Formula & Space group & System & Theory & Remark & Result & experimental value \\
\hline
SbNi$_6$AsO$_{12}$ & F$\bar{4}$3m, No. 216 & - & DFT (r2SCAN) & - & largest spin moment on one atom 1.480 μB & - \\
AgCrSe2 & R3m & +1% biaxial strain in the (0001) plane & PBE0 & - & largest spin moment on one atom 3.040 μB & unstrained AgCrSe2 (R3m): ordered moment = 2.55 μB (for Cr, powder neutron diffraction) \\
BaLaCo$_2$O$_6$ & P4/mmm, No. 123 & - & DFT (PBEsol) & doubtful & largest spin moment on one atom 1.707 μB & - \\
EuGd$_2$S$_4$ & I$\bar{4}$2d, No. 122 & - & PBE+U & - & largest spin moment on one atom 6.870 μB & - \\
barium monoferrite (BaFe$_2$S$_4$) & - & +2% [100] uniaxial strain & PBE+U & - & largest spin moment on one atom 3.671 μB & - \\
CdCl2-type NiCl$_2$ & - & - & LDA+U & - & largest spin moment on one atom 1.679 μB & ordered moment = 2.11 μB (for Ni) \\
HfNbV$_2$O$_8$ & C2/m, No. 12 & magnetic moments reversed on every other (110) plane & DFT (PBE) & - & largest spin moment on one atom 1.387 μB; energy relative to the ferromagnetic start 93.27 meV per V atom & - \\
PbMn$_2$GeO$_6$ & P4mm, No. 99 & - & DFT (r2SCAN) & - & largest spin moment on one atom 2.786 μB & - \\
LaSc$_2$RuO$_6$ & R3, No. 146 & - & DFT (r2SCAN) & - & largest spin moment on one atom 0.625 μB & - \\
Ba$_2$TiMnO$_6$ & P4/mmm, No. 123 & using the Sr$_2$TiMnO$_6$ cell parameters & DFT (PBEsol) & - & largest spin moment on one atom 2.552 μB & - \\
K2ReI6 & Fm-3m & - & PBE0@PBE & - & largest spin moment on one atom 2.175 μB & - \\
Cu2TiSnO6 & R3 & - & DFT (PBEsol) & - & largest spin moment on one atom 0.631 μB & - \\
Gd3Si2O8Cl & C2/c & - & PBE+U & - & largest spin moment on one atom 6.840 μB & - \\
gaspéite (NiCO$_3$) & - & magnetic moments reversed on every other (0001) plane & DFT (r2SCAN) & - & largest spin moment on one atom 1.681 μB; energy relative to the ferromagnetic start -10.07 meV per Ni atom & NiCO3 (R-3c): ordered moment = 1.9 μB (for Ni, at 4.5 K, by neutron diffraction, on a powder) \\
ordered Co$_2$Si$_{0.25}$Ge$_{0.75}$ & P$\bar{6}$m2, No. 187 & - & DFT (PBEsol) & - & largest spin moment on one atom 0.023 μB & - \\
Cu$_4$MnF$_7$ & F$\bar{4}$3m, No. 216 & - & PBE+U & - & largest spin moment on one atom 4.580 μB & - \\
LiMoP2O8 & P21/c & - & DFT-LDA & - & largest spin moment on one atom 0.766 μB & - \\
LiNi$_2$FeO$_4$ & P$\bar{4}$2$_1$m, No. 113 & - & DFT (r2SCAN) & - & largest spin moment on one atom 2.760 μB & - \\
MgCr2P4O14 & P-1 & - & DFT (r2SCAN) & - & largest spin moment on one atom 2.900 μB & - \\
Cs$_3$CoBr$_5$ & I4/mcm, No. 140 & (001)-plane biaxial strain: +2%, cell clamped out of plane & DFT (PBE) & - & largest spin moment on one atom 2.378 μB; energy relative to the unstrained cell 1.968 meV/atom; mean in-plane stress, positive in tension 0.355 GPa & - \\
EuHfO$_2$Cl$_2$ & P4mm, No. 99 & - & DFT (r2SCAN) & - & largest spin moment on one atom 6.460 μB & - \\
MnTi$_2$As$_2$O$_{10}$ & P2$_1$/c, No. 14 & - & DFT (r2SCAN) & - & largest spin moment on one atom 4.530 μB & - \\
RbZrFeAs$_2$ & I$\bar{4}$m2, No. 119 & magnetic moments reversed on every other (110) plane & DFT-LDA & - & largest spin moment on one atom 2.314 μB & - \\
LiCoCrF6 & P-31c & - & DFT (r2SCAN) & - & largest spin moment on one atom 2.890 μB & - \\